First-principles data

HSE06 run on Al₂O₄Zn spinel (space group Fd3̄m, no. 227) finished: formation energy = -2.8 eV per atom; vs experimental value: formation enthalpy -493.6 kcal/mol (gahnite, 298 K)
r2SCAN run on L10 InMg finished: phonon-limited resistivity at 300 K along the best direction = 5.06 μΩ cm, ratio of the highest to the lowest resistivity by direction = 1.23, phonon-limited resistivity at 77 K by Ziman's formula in r2SCAN = 1.09 μΩ cm, rise of the phonon-limited resistivity with temperature at 300 K in r2SCAN = 0.35 % per K, Drude lifetime of the electrons at 300 K in r2SCAN = 9.8 fs, plasma energy in r2SCAN = 9.63 eV
r2SCAN run on FLuO₃Te (space group P2₁/m, no. 11), window: 120 400 finished: strongest Raman line between 120 and 400 cm⁻¹ = 140 cm⁻¹, scattering efficiency of the strongest Raman line between 120 and 400 cm⁻¹ = 39.5 10⁻⁹ per cm and steradian, scattering efficiency of all the Raman lines between 120 and 400 cm⁻¹, longitudinal ones aside = 138.1 10⁻⁹ per cm and steradian, share of the strongest Raman line between 120 and 400 cm⁻¹ in the area of all above 50 cm⁻¹, longitudinal ones aside = 6 %, highest vibration at Γ, without the longitudinal shift = 825 cm⁻¹
r²SCAN+rVV10 run on O₃W (space group R3c, no. 161) (remark: without LO-TO splitting) finished: highest zone-center phonon = 1064 cm⁻¹
r²SCAN, averaged at 300 K run on 2H-Se₂W (space group P6₃/mmc, no. 194) finished: mean hole mass = 0.93 mₑ; vs experimental value: Se2W (1H monolayer, P63/mmc): hole mass 0.4 m_e (monolayer, doped, scanning SET compressibility)
r²SCAN+rVV10 run on CN₂Pb₃S₂ (space group C2/m, no. 12) finished: volume = 21 Å³ per atom
r²SCAN+rVV10 run on R-Nb₂O₅ (space group C2/m, no. 12) finished: density = 4.53 g/cm³, energy above competing phases = 29 meV/atom, cohesive energy = 6.87 eV/atom; vs experimental value: Nb2O5 (monoclinic): density 4.6 g/cm³; Nb2O5 (phase not stated): cohesive energy 6.79 eV per atom
HSE06 run on KLiO₃Ti (space group Cmcm, no. 63) finished: volume = 13 Å³ per atom
r2SCAN run on AgF₅Se (space group P4, no. 75) finished: electron effective mass = 1.20 electron masses
HSE06 run on KRbSe₂Te (space group Cm, no. 8) finished: formation energy = -0.9 eV per atom
r2SCAN run on PbCl2-type BaBrCl finished: highest vibration at Γ, without the longitudinal shift = 188 cm⁻¹, strongest Raman line between 120 and 400 cm⁻¹ = 159 cm⁻¹, scattering efficiency of the strongest Raman line between 120 and 400 cm⁻¹ = 19.9 10⁻⁹ per cm and steradian, scattering efficiency of all the Raman lines between 120 and 400 cm⁻¹, longitudinal ones aside = 61.1 10⁻⁹ per cm and steradian, share of the strongest Raman line between 120 and 400 cm⁻¹ in the spectrum's area = 15 %
r²SCAN+rVV10 run on Ba2ZrS4 (space group I4/mmm) finished: magnetic moment = 0.0 μB per atom
r²SCAN+rVV10 run on O₆SbScSr₂ (space group Fm3̄m, no. 225) finished: density = 5.59 g/cm³, energy above competing phases = 15 meV/atom, cohesive energy = 5.82 eV/atom; vs experimental value: O6SbScSr2 (tetragonal): density 5.49 g/cm³
r²SCAN+rVV10 run on LiBeBr3 (space group C2/m) (remark: without LO-TO splitting) finished: highest zone-center phonon = 545 cm⁻¹
PBEsol with the coupling to phonons run on Lu3ScBi4 (space group Pm-3m) finished: Sommerfeld coefficient γ = 3.58 mJ/(mol K²)
r2SCAN run on K3SbS4 (space group Cmc21) finished: density = 2.59 g/cm³, energy above competing phases = -42 meV/atom, cohesive energy = 3.19 eV/atom